r2SCAN predicts that Ag_Pd in PtPdNi3 in C2/m, No. 12 (1 out of 6) has a DOS within ~0.4 eV of EF of 0.969 states/eV per atom, a spin polarization P close to the Fermi level of -65.03 %, a total spin magnetic moment of the cell of 17.94 Bohr magnetons and a max. atomic spin moment ms of 0.958 Bohr magnetons.
SevenNet-l3i5 (machine-learned potential) predicts that a (010)-oriented Ag2AuGaF6 surface in C2/m, No. 12 (thickness t = 12.8 Å) has a specific surface energy of 0.22 J/m^2.
vdW-DF3-opt2 gives neutral V_Al in CaCu2AlS4 in I-42m, No. 121 (32-atom cell, chemical potentials of the pure elements) (remark: doubtful: it includes the strain energy of another functional's geometry) a formation energy of 4.78 eV.
r2SCAN predicts that neutral Mg_Cu in Mg3RhCu2 in P-3m1, No. 164 (36 atoms per supercell) has a DOS within ~0.4 eV of EF of 0.391 states/eV per atom.
HSE12s gives the (100) surface of Zr6PtPd in I4/mmm (7.0 Å film) an electron work function of 3.81 eV.
evGW0@r²SCAN gives Sn2PtSe4S2 in C2/m, No. 12 a computed VBM–CBM gap of 1.46 eV.
r2SCAN gives the (110) surface of CaLa4Au5 in P4/mmm (10.4 Å film) a DOS within ~0.2 eV of EF of 0.799 states/eV per atom.
PET-MAD-S 1.6 (machine-learned potential) predicts that Cd6Zn3HgSe2Te8 in Pm, No. 6 has an average volume per atom of 31.9 Å^3/atom.
LDA predicts that neutral Cu_Sb in Cs4RbCuSb2 in R-3m, No. 166 (32-atom cell, chemical potentials of the pure elements) (remark: doubtful: it includes the strain energy of another functional's geometry) has a formation energy of 3.79 eV.
TM gives the (11-20) surface of CsAuF6 in R-3m (12.1 Å film) an electron affinity of 6.08 eV.
LDA predicts that the (10-11) surface of D019 Ti3Sn in P63/mmc (3.4 Å film) has a computed VBM–CBM gap of 0.00 eV.
SevenNet-0 (machine-learned potential) gives a (010)-oriented Cd5ZnO6 surface in C2/m, No. 12 (thickness t = 14.7 Å) a specific surface energy of 0.94 J/m^2.
PBEsol gives neutral V_Ni in CaPdNi2 in R-3m, No. 166 (36-atom cell, chemical potentials of the pure elements) a formation energy of 1.22 eV.
r2SCAN gives Mn_W in ZrWCoSi2 in I-4m2, No. 119 (1 out of 5) a DOS within ~0.4 eV of EF of 0.591 states/eV per atom, a spin polarization P close to the Fermi level of -17.56 %, a total spin magnetic moment of the cell of 12.56 Bohr magnetons and a max. atomic spin moment ms of 3.119 Bohr magnetons.
PBEsol gives Ta4Ru in I4/m, No. 87 a DOS within ~0.2 eV of EF of 0.629 states/eV per atom, an arithmetic mean of the Voigt and Reuss shear moduli of 83.19 GPa, a VRH Young's modulus of 223.3 GPa, a second-order elastic constant C11 of 331.9 GPa, a second-order elastic constant C12 of 171.5 GPa and a second-order elastic constant C13 of 192.9 GPa.
rVV10 predicts that TiSn4Se10 in C2/m, No. 12 (remark: without LO-TO splitting) has a highest phonon wavenumber at q = 0 (without LO–TO splitting) of 234 cm^-1.
r2SCAN gives CrCo5 in Amm2, No. 38 (remark: doubtful) a DOS within ~0.2 eV of EF of 0.853 states/eV per atom, a spin polarization P close to the Fermi level of -35.54 % and a max. atomic spin moment ms of 1.824 Bohr magnetons.
PBEsol gives a (010)-oriented Ca2CuGe2 surface in C2/m, No. 12 (thickness t = 8.6 Å) a mean distance to the closest neighbouring atom of 2.643 Å, a film thickness (nucleus to nucleus) of 6.596 Å and a minimum distance between any two atoms of 2.380 Å.
LDA gives a (11-20)-oriented Hf2ZnN surface in R-3m, No. 166 (thickness t = 8.0 Å) a DOS within ~0.2 eV of EF of 0.592 states/eV per atom.
LDA gives a (100)-oriented SrIr2In2 surface in I4/mmm, No. 139 (thickness t = 4.5 Å) an electron work function of 3.70 eV.
r2SCAN predicts that a (101)-oriented Ba3Y2O6 surface in I4/mmm, No. 139 (thickness t = 4.3 Å) has an electron affinity of 1.11 eV.
optPBE-vdW predicts that In_Po in PoSe3 in Im-3m, No. 229 (1 out of 16) (remark: doubtful: the k-mesh, or the interpolation on it, may be too coarse) has a DOS within ~0.4 eV of EF of 0.496 states/eV per atom.
SevenNet-0 (machine-learned potential) gives V substituting for Y in YB6 in Pm-3m (1 in 8) an energy of substitution of 1.52 eV.
PBEsol gives neutral V_Ca in CaLaAl2Si2 in P-3m1, No. 164 (24 atoms per supercell) a DOS within ~0.4 eV of EF of 0.465 states/eV per atom.
MACE-MPA-0 (machine-learned potential) predicts that neutral V_Mo (next to 2 Mo and 6 Ta) in Ta3Mo5 in P4/mmm, No. 123 (Ta-rich environment, 32 atoms per supercell) has a formation energy of 2.88 eV.
r2SCAN predicts that B2 PdIn has a unit cell dimension a of 3.266 Å. Experimentally, PdIn (Pm-3m) has a = 3.243 Å.
MACE-MPA-0 (machine-learned potential) predicts that RhNiCuZn in F-43m, No. 216 has an average volume per atom of 12.8 Å^3/atom.
PBEsol gives a (11-20)-oriented FePtPdNi surface in R3m, No. 160 (thickness t = 4.0 Å) a magnetic moment per atom of 1.15 μ_B/atom.
PBEsol gives In_Ge in BaPdGeSi2 in I4mm, No. 107 (1 out of 5) an energy of substitution of 0.42 eV.
HSE06 gives a (110)-oriented Mg2AuAg surface in Fm-3m, No. 225 (thickness t = 6.9 Å) (remark: doubtful) a DOS within ~0.2 eV of EF of 0.365 states/eV per atom.
r2SCAN gives MgScGaSe4 in P222, No. 16 a direction-averaged hole mass mh (harmonic mean) of 1.373 m_0, an arithmetic mean of the Voigt and Reuss shear moduli of 12.35 GPa, a VRH Young's modulus of 33.33 GPa, an energy of mixing ΔE_mix (reference states: MgSc2Se4 and MgGa2Se4, both in space group P-42m) of 17.71 meV/atom, a VRH Poisson's ratio of 0.349 and a longitudinal wave speed cL in a polycrystal of 3.684 km s⁻¹.
SevenNet-0+D3(BJ) (machine-learned potential) predicts that Sr2P2O7 in C2/m has an average volume per atom of 14.8 Å^3/atom. Measurements on Sr2P2O7 (Pna21) find a volume of 14.42 Å³/atom (diffraction).